A neutral vacant Ca site in RbCaCl3 (rubidium calcium chloride) (R3c, rhombohedral) (40-atom host supercell) was studied in DD-PBE0, where its computed widest gap near the Fermi level equals 6.410 eV, its net spin moment of the cell equals 2 μB and its largest spin moment on one atom equals 0.238 μB.
SrRuP2O8 (C2/m, monoclinic) was studied in r²SCAN+D3(BJ)-ATM, where its computed widest gap near the Fermi level equals 0.971 eV and its computed gap between filled and empty levels equals 0.411 eV.
Within r²SCAN+rVV10+SOC, a neutral vacant Zn site (next to 4 S) in Cd2ZnS2Se (R3, rhombohedral) (48-atom host supercell) is found to have a computed widest gap near the Fermi level of 1.504 eV and a computed gap between filled and empty levels of 0.000 eV.
Within r²SCAN0, BN (F-43m) is found to have a computed widest gap near the Fermi level of 6.917 eV and a computed gap between filled and empty levels of 6.917 eV. Experimentally, BN (F-43m) has a band gap of 6.36 eV (zinc blende, 8 K, luminescence excitation spectroscopy).
Sn at the Bi position (8-fold site) in intermetallic Ba2MgBi2 (Cmc2_1, orthorhombic) (1 of 12 replaced) was studied in HSE06 hybrid DFT, where its computed widest gap near the Fermi level equals 0.653 eV and its computed gap between filled and empty levels equals 0.000 eV.
Within PBEsol+SOC, scheelite-type BaWO4 is found to have a computed widest gap near the Fermi level of 4.671 eV and a computed gap between filled and empty levels of 4.671 eV.
Sb at the As position (site 3 of 3) in Al7P2As5 (Imm2, orthorhombic) (1 of 10 replaced) was studied in GW (G0W0@r²SCAN), where its computed widest gap near the Fermi level equals 1.879 eV and its computed gap between filled and empty levels equals 1.879 eV.
Within TPSS, Zr substituting for Ti in BaTiO3 (Amm2) (25% Zr) (remark: doubtful: the cells may differ in a second way, such as a distortion that only some of them made, so their differences needn't come from the stated change) is found to have a computed widest gap near the Fermi level of 2.924 eV and a computed gap between filled and empty levels of 2.924 eV. Experiment gives undoped BaTiO3 (P4mm) a band gap of 3.15 eV.
A neutral vacant Rb site (10-fold site) in Rb2As3 (rubidium arsenide) (Fmmm, orthorhombic) (30-atom host supercell) was studied in r2SCAN meta-GGA (remark: doubtful: the moment doesn't fit the electron count, so bands are partly filled on this k-mesh), where its computed widest gap near the Fermi level equals 0.559 eV and its computed gap between filled and empty levels equals 0.000 eV.
Within HSE06 hybrid DFT, a neutral P self-interstitial in FrKAu4P2 (francium potassium gold phosphide) (I-4m2, tetragonal) (32-atom host supercell) is found to have a computed widest gap near the Fermi level of 0.523 eV and a computed gap between filled and empty levels of 0.000 eV.
Cs2MnSe2 (Ibam) was studied in r²SCAN50 (remark: not the ground state), where its computed widest gap near the Fermi level equals 5.209 eV, its computed gap between filled and empty levels equals 5.209 eV and its largest spin moment on one atom equals 4.605 μB.
Ga at the Si position in LiSr2SiO4F (P2_1/m, monoclinic) (1 of 4 replaced) was studied in r2SCAN meta-GGA (remark: doubtful), where its computed widest gap near the Fermi level equals 4.523 eV and its computed gap between filled and empty levels equals 0.552 eV.
Within r2SCAN meta-GGA, a sheet of Bi2Te3 is found to have a computed widest gap near the Fermi level of 1.325 eV and a computed gap between filled and empty levels of 1.325 eV.
LiAg2BiCl6 (lithium silver bismuth chloride) (R3, rhombohedral) was studied in rVV10, where its computed widest gap near the Fermi level equals 2.878 eV and its computed gap between filled and empty levels equals 2.878 eV.
alpha-As2Te3 (C2/m, monoclinic) was studied in LAK, where its computed widest gap near the Fermi level equals 0.534 eV and its computed gap between filled and empty levels equals 0.534 eV. Measurements on As2Te3 (C2/m) find a band gap of 1.0 eV (monoclinic, 0 K).
Within r2SCAN meta-GGA, Ti at the Sc position (site 2 of 2) in Sc2CdSnO6 (scandium cadmium tin oxide) (R3, rhombohedral) (1 of 8 replaced) is found to have a computed widest gap near the Fermi level of 3.296 eV and a computed gap between filled and empty levels of 0.000 eV.